Simulation summary

Q: What does r2SCAN give for Sr2InCl3F2 (I4/mmm, no. 139)?
A: The net moment is 0.0 μB/atom.

Task: estimate the HSE06 result for LiTmO2 (I4_1/amd, no. 141) (remark: 4f moments left out).
Answer: net moment 0.0 μB/atom

Q: What does r2SCAN+rVV10 give for B3Se4S (P2_1/c, no. 14)?
A: The net moment is 0.0 μB/atom.

Task: estimate the PBE result for antiperovskite Ca3SnN.
Answer: net moment 0.0 μB/atom

Task: estimate the r2SCAN+rVV10 result for RbMgCl3 (P6_3/mmc, no. 194).
Answer: net moment 0.0 μB/atom

Q: What does r2SCAN give for Mn2Co5Sb (P4/mmm, no. 123)?
A: The net moment is 1.9 μB/atom.

Q: What does r2SCAN+U+rVV10 give for Cs2MnBr2Cl4 (I4/mmm)?
A: The net moment is 0.0 μB/atom.

Task: estimate the PBE result for V3N2 (R-3, no. 148).
Answer: net moment 0.0 μB/atom

Task: estimate the PBE result for Cs2Au3Se2Cl (R-3m, no. 166).
Answer: net moment 0.0 μB/atom

Q: What does PBE give for CoCrO3 (R3c, no. 161)?
A: The net moment is 0.6 μB/atom.

Task: estimate the PBE result for UCoGa (P-62m, no. 189).
Answer: net moment 0.4 μB/atom
Measurements on it find a saturation moment per atom of 0.1867 μB (1.8 K, spontaneous magnetisation along c).

Q: What does r2SCAN give for Zn2AlCr3Te8 (R-3m, no. 166)?
A: The net moment is 0.0 μB/atom.

Task: estimate the r2SCAN result for KPt2Bi (P63/mmc).
Answer: net moment 0.0 μB/atom

Task: estimate the r2SCAN result for KTa(AsO4)2 (R-3).
Answer: net moment 0.0 μB/atom

Q: What does r2SCAN give for CoBe2Al (Fm-3m, no. 225) (remark: the magnetic order is undecided)?
A: The net moment is 0.0 μB/atom.

Q: What does PBE give for NaI (Fm-3m)?
A: The net moment is 0.0 μB/atom.

Q: What does r2SCAN give for Hf4NiCu (I422, no. 97)?
A: The net moment is 0.0 μB/atom.

Q: What does r2SCAN give for Ba5Ta4S15 (C2/c, no. 15)?
A: The net moment is 0.0 μB/atom.

Task: estimate the PBEsol result for Y2Pd2Pb (P4/mbm, no. 127).
Answer: net moment 0.0 μB/atom

Task: estimate the r2SCAN result for Tl7Fe2O2Cl8 (I4/mmm, no. 139).
Answer: net moment 0.0 μB/atom

Q: What does PBE give for AgRuF6 (P4_2/mcm, no. 132)?
A: The net moment is 0.0 μB/atom.

Q: What does r2SCAN give for MgTiIrGa (F-43m, no. 216)?
A: The net moment is 0.0 μB/atom.

Task: estimate the r2SCAN+rVV10 result for NaCu2InI6 (Pm, no. 6).
Answer: net moment 0.0 μB/atom

Task: estimate the r2SCAN+rVV10 result for Cs2K2AuBi (P-6m2, no. 187).
Answer: net moment 0.0 μB/atom

Task: estimate the HSE06 result for CaHgO2 (R-3m, no. 166).
Answer: net moment 0.0 μB/atom

Q: What does r2SCAN+U give for KCoO2 (P2_1/c, no. 14)?
A: The net moment is 0.0 μB/atom.

Task: estimate the r2SCAN result for YNi4Sn (F-43m, no. 216).
Answer: net moment 0.0 μB/atom

Q: What does PBEsol give for Ag2AuIn6 (I4/mmm)?
A: The net moment is 0.0 μB/atom.

Q: What does r2SCAN give for PdTl (P63/mmc)?
A: The net moment is 0.0 μB/atom.

Task: estimate the r2SCAN+rVV10 result for CsGaSe3 (P21/c).
Answer: net moment 0.0 μB/atom

Task: estimate the PBE result for MnFe4CoSi4 (Cm).
Answer: net moment 0.4 μB/atom

Task: estimate the r2SCAN+rVV10 result for Li4Cr2TcO7 (P-1, no. 2).
Answer: net moment 0.0 μB/atom